With r2SCAN, we obtain for a (010) slab of Cr6Co3NiSi2C2 (Pmm2) a surface energy per unit area of 2.0 J/m^2. With r2SCAN, we obtain for BaZnSnSe4 (I222) an atomic volume of 30 Å³/atom. With r2SCAN+rVV10, we obtain for Sb2F7 (P21/m) an elastic shear modulus of 13 GPa and a Young's modulus E of 33 GPa. Calculations on Mg14AlCr3O6(CO3)14 (R3) with r2SCAN yield an enthalpy of formation of -2.2 eV per atom. With r2SCAN, we obtain for AgAu2AsS4 (I-42m) an atomic volume of 22 Å³/atom. With r2SCAN, we obtain for CuSc3O5 (P21/m) an enthalpy of formation of -3.2 eV per atom. Calculations on Sc3AlO6 (R-3) with HSE06 yield a theoretical band-gap energy of 6.3 eV. With PET-MAD, harmonic, on a structure that the potential relaxed and DFT didn't, we obtain for AuScGeO5 (Pmma) a minimum optical mode frequency at Γ from a machine-learning force field (MLFF, imaginary modes negative) of 28 cm^-1, an ω_max(Γ) (MLIP, no LO-TO splitting) of 841 cm^-1, a lowest cell-doubling zone-boundary phonon frequency (MLIP, imaginary modes shown as negative) of 20 cm^-1, a wavenumber of the largest imaginary mode from a machine-learned force field (written as negative, 0 if absent) of 0 cm^-1, a phonon ω_max (MLIP) of 841 cm^-1 and an average phonon frequency from a machine-learning interatomic potential of 375 cm^-1. Calculations on Ni4Pd4Cu (I4/mmm) with r2SCAN (remark: the magnetic order is undecided) yield a largest local moment of 0.91 μB, a saturation magnetization of 0.00 T, an absolute spin polarisation at the Fermi level of 0.00 % and an energy of the lowest non-ferromagnetic order relative to the ferromagnetic state of 0.0 meV per magnetic atom. Calculations on HfFe3Ag2As4 (P21/c) with r2SCAN+rVV10 yield a theoretical density of 9.14 g/cm^3, a decomposition energy (negative if stable) of 100 meV per atom, a cohesive energy per atom of 4.22 eV per atom and an electronic DOS g(E_F) of 0.28 per eV per atom. Calculations on NbN2 (Cmce) with r2SCAN yield a theoretical density of 5.03 g/cm^3, a decomposition energy (negative if stable) of 260 meV per atom, a cohesive energy per atom of 6.03 eV per atom and an electronic DOS g(E_F) of 0.03 per eV per atom. With r2SCAN, we obtain for Ag2InGe (Pmma) an atomic volume of 20 Å³/atom. Calculations on Cs40Na10CrAg9Bi20 (P-1) with r2SCAN yield an enthalpy of formation of -0.5 eV per atom. Calculations on Mo4Fe4GeSi3 (Pm) (double counting: fixed, bands: r2scan, kelvin: 600) with r2SCAN+DMFT at 600 K with a fixed double counting yield a magnetic-ion PDOS normalized to the total DOS at the poorer DMFT gap edge (0 when the gap is absent or determined by a wide band) of 0.00 %. With r2SCAN, we obtain for a (001) slab of TiW7 (P4/mmm) a surface energy per unit area of 4.0 J/m^2. With r2SCAN+rVV10, we obtain for ZnIn2SnSb4 (I-4) an atomic volume of 33 Å³/atom. Calculations on ScIn3O3 (P1) with r2SCAN yield a theoretical density of 6.21 g/cm^3, a decomposition energy (negative if stable) of 51 meV per atom, a cohesive energy per atom of 4.81 eV per atom and an electronic DOS g(E_F) of 0.13 per eV per atom. Calculations on Mn2CoRh (Immm) with r2SCAN yield an atomic volume of 13 Å³/atom. Calculations on Mn3IrBe (P4mm) with r2SCAN yield an atomic volume of 13 Å³/atom. Calculations on ZnGeSiO5 (Pnnm) with r2SCAN yield a theoretical density of 4.37 g/cm^3, a decomposition energy (negative if stable) of 149 meV per atom and a cohesive energy per atom of 5.12 eV per atom. Calculations on Mg3TiO5 (R-3m) with r2SCAN yield an enthalpy of formation of -3.1 eV per atom. Calculations on Ba2Al2Se5 (Pbca) with r2SCAN yield a net spin moment of 0.0 μ_B/atom. With HSEsol, we obtain for Cs3Sb2Br9 (P-3m1) a theoretical smallest direct gap of 2.36 eV, a theoretical density of 4.35 g/cm^3 and a decomposition energy (negative if stable) of -30 meV per atom. As measured, it has an optical gap of 2.3 eV (trigonal). With r2SCAN, we obtain for ZrNb3Mn8 (P-4m2) an elastic shear modulus of 87 GPa and a Young's modulus E of 201 GPa. With r2SCAN, we obtain for MgIr2Zn5 (P4/mmm) an incompressibility of 152 GPa. With r2SCAN, we obtain for HfAgSn2 (I-4m2) a theoretical band-gap energy of 0.0 eV. Calculations on the (01-12) surface of ZrTi3CrMn3Fe4 (R3m) with r2SCAN yield a surface energy per unit area of 2.4 J/m^2. Calculations on WNiRu (P21/m) with r2SCAN yield a theoretical density of 14.32 g/cm^3, a cohesive energy per atom of 6.29 eV per atom and an electronic DOS g(E_F) of 0.701 per eV per atom. Calculations on MgCo2Si4O10F2 (P1) with r2SCAN+U+rVV10 yield an atomic volume of 12 Å³/atom. With r2SCAN, we obtain for a (112) slab of Cs2Au2Sn (I41/amd) (remark: perhaps lowered by a distortion) a surface energy per unit area of 0.2 J/m^2. Calculations on ScFe2 (Fd-3m) with r2SCAN yield an atomic volume of 15 Å³/atom. Experimentally, it has a volume of 14.53 Å³/atom (diffraction). With r2SCAN+rVV10, we obtain for BiP2O6F (P-1) a theoretical band-gap energy of 5.2 eV.